AsNb [I4₁md] by r2SCAN meta-GGA → atomic volume 17.6 Å^3/atom [lab value: volume 17.39 Å³/atom (diffraction)]
Ga₂LiPt [Fm-3m] by r2SCAN meta-GGA → atomic volume 14.2 Å^3/atom [lab value: volume 13.87 Å³/atom (diffraction)]
ordered In₀.₂₅Al₀.₇₅N [Cm], uniaxially strained by -0.5% along [001] by PET-OMAD-S (machine-learned potential) → atomic volume 11.6 Å^3/atom
Cu₂HfMgSe₄ [P-3m1] by GGA-PBE → atomic volume 24.8 Å^3/atom